DFT results

compound, space group, system, functional, result, measured
rutile magnesium fluoride, "P42/mnm, no. 136", -, revTPSS, formation energy per atom -3.5 eV atom⁻¹, "formation enthalpy -1124 kJ/mol (298 K, experimental value from the JANAF tables)"
α-dibismuth trimolybdenum dodecaoxide, -, single point on the r2SCAN geometry, G0W0@HSE06, calculated Eg 4.5 eV, band gap 2.88 eV
hexagonal vanadium diboride, -, -, rev-vdW-DF2, magnetic moment per atom 0.0 μ_B/atom, -
CeRhAs, "Pnma, no. 62", -, SCAN, spin magnetic moment μS on the cerium atom 0.00 μ_B, -
CaTe2O5, "P21/c, no. 14", -, GGA-PBE, static k value 14, "CaTe2O5 (phase not stated): static permittivity 19.3 (ceramic, at 10 GHz)"
inverse spinel magnesium ferrite, "Imma, no. 74", -, GGA-PBE, formation energy per atom -1.7 eV atom⁻¹, "MgFe2O4 (magnesioferrite, cubic, Fd-3m): formation enthalpy -1430 kJ/mol (298 K)"
Ce3Pd3Bi4, "I-43d, no. 220", -, BEEF-vdW, cell volume per atom 26 A^3/atom, -
Pd(IO3)2, Pbca, -, optB86b-vdW, formation energy per atom -0.4 eV atom⁻¹, -
Ca2Ta2O7 (calcium pyrotantalate), "C2, no. 5", -, HSEsol, formation energy per atom -3.2 eV atom⁻¹, -
chalcopyrite cadmium germanium arsenide, -, -, LAK, cell volume per atom 27 A^3/atom, -
rock-salt strontium sulfide, "Fm-3m, no. 225", -, GGA-PBEsol, high-frequency dielectric constant 4.85, electronic permittivity 4.4 (rock-salt)
K3SbS4 (potassium thioantimonate), "Cmc21, no. 36", -, "HSE06, corrected for spin-orbit coupling", calculated Eg 3.4 eV, -